{"compound": "InAg3Li4S4", "space_group": "P-43m", "method": "PBE", "remark": "without LO-TO splitting", "top zone-centre optical mode [1/cm]": 308}
{"compound": "K2CdHgCl6", "space_group": "P4/mmm", "method": "PBE", "remark": "without LO-TO splitting", "top zone-centre optical mode [1/cm]": 269}
{"compound": "CaF2-type nickel disilicide", "system": "at 3 GPa", "method": "PBEsol", "remark": "without LO-TO splitting", "top zone-centre optical mode [1/cm]": 346}
{"compound": "CuAl3", "space_group": "Pm-3m", "method": "PET-MAD-S 1.6 (machine-learned potential)", "remark": "without LO-TO splitting", "top zone-centre optical mode [1/cm]": 364}
{"compound": "SrPtSb", "space_group": "P-6m2", "system": "+1.5% biaxial strain in the (0001) plane", "method": "r2SCAN", "remark": "without LO-TO splitting", "top zone-centre optical mode [1/cm]": 170}
{"compound": "Pd3Cd3As2", "space_group": "Pm", "method": "PET-OMAD-S (machine-learned potential)", "remark": "doubtful: it relaxed to a cell whose proportions differ from the given one's by over 8%; without LO-TO splitting", "top zone-centre optical mode [1/cm]": 237}
{"compound": "1T-stannic selenide", "space_group": "P-3m1", "method": "PET-OMAD-S+D3(BJ) (machine-learned potential)", "remark": "without LO-TO splitting", "top zone-centre optical mode [1/cm]": 232}
{"compound": "SrN2 (strontium pernitride)", "space_group": "I4/mmm", "method": "rev-vdW-DF2", "remark": "without LO-TO splitting", "top zone-centre optical mode [1/cm]": 1496}
{"compound": "ordered W0.25Mo0.75Se2", "space_group": "P-6m2", "method": "PBE+D3(BJ)", "remark": "without LO-TO splitting", "top zone-centre optical mode [1/cm]": 350}
{"compound": "hcp copper", "system": "-1% biaxial strain in the (0001) plane", "method": "PBE", "remark": "without LO-TO splitting", "top zone-centre optical mode [1/cm]": 248}
{"compound": "ordered Si0.5Ge0.5", "space_group": "Pmma", "system": "+2.4% biaxial strain in the (100) plane, other dimensions held", "method": "PET-MAD-S 1.6 (machine-learned potential)", "remark": "without LO-TO splitting", "top zone-centre optical mode [1/cm]": 460, "expt.": "Si0.5Ge0.5 (diamond-type random alloy, Fd-3m): highest zone-centre phonon 490 cm⁻¹ (film, 300 K, Raman scattering)"}
{"compound": "SiGe2C", "space_group": "P-4m2", "system": "+1% uniaxial strain along [100]", "method": "PBE", "remark": "without LO-TO splitting", "top zone-centre optical mode [1/cm]": 549}